| compound | space group | case | method | result | measured |
|---|---|---|---|---|---|
| Al4TeSe2S | - | 2D slab, in-plane uniaxial ε = +2%, ⊥ shortest lattice translation | PBEsol | lattice parameter along the a axis 3.749 angstrom; unit cell dimension b 6.626 angstrom; mean distance to the closest neighbouring atom 2.439 angstrom; z_max − z_min of the atomic positions 5.078 angstrom; d_min(Te–first shell) 2.621 angstrom; longest Te bond length in the first coordination shell 2.645 angstrom | - |
| Ga2Pb | Fd-3m, No. 227 | fixed Au2Pb cell | PBE | electronic density of states near the Fermi level (within about 0.2 eV) 0.436 states/eV per atom | - |
| manganese(II) selenide (MnSe) | R-3m, No. 166 | (0001) in-plane biaxial strain of +2% | MACE-MPA-0 (machine-learned potential) | volume per atom 20.5 Å³ per atom | unstrained MnSe (P63mc): volume 24.70 Å³/atom (diffraction) |
| CdAlGaS4 | I-4, No. 82 | (110) in-plane biaxial strain of -2% | HSEsol | calculated VBM–CBM gap 3.39 eV | - |
| Ge2ZrTiO8 | P2, No. 3 | (001) in-plane biaxial strain of -1.5% | PBE | volume per atom 11.9 Å³ per atom | - |
| V2Nb2MoC5 | R-3m, No. 166 | - | MACE-MPA-0 (machine-learned potential) | volume per atom 10.3 Å³ per atom | - |
| BiSbSe2Cl2 | P21/m, No. 11 | - | PBE+D3 | volume per atom 28.4 Å³ per atom | - |
| CoRuGeSi | P4mm, No. 99 | (110) in-plane biaxial strain of -3% | LDA | volume per atom 12.0 Å³ per atom | - |
| In4AlGaAs4Sb2 | P3m1, No. 156 | -0.8% axial strain in the [1-100] direction | PBEsol | energy relative to the unstrained structure 0.283 meV/atom; uniaxial tensile stress (negative in compression) -0.483 GPa | - |
| Na5AgTe3 | P-62m, No. 189 | - | RPBE | calculated VBM–CBM gap 0.88 eV | - |
| thortveitite (scandium pyrosilicate) | C2/m, No. 12 | (001) in-plane biaxial strain of +2% | PBEsol | calculated VBM–CBM gap 4.17 eV | - |
| B2 TiAu | - | - | r2SCAN | electronic density of states near the Fermi level (within about 0.2 eV) 0.765 states/eV per atom; average Fermi velocity 3.610 10⁵ m/s; spin polarisation in the vicinity of the Fermi level 17.51 %; maximum site-projected spin moment 0.864 Bohr magnetons | TiAu (orthorhombic Pmma): ordered moment 0.15 μB (for Ti, neutron diffraction) |